{"compound": "YN (yttrium nitride)", "space_group": "P63/mmc", "system": "+1.5% shear, axes [1-100] and [11-20]", "lab value": "unstrained YN (Fm-3m): smallest direct gap 1.45 eV (powder, optical absorption edge)", "method": "PBEsol", "theoretical smallest direct gap [eV]": 0.863}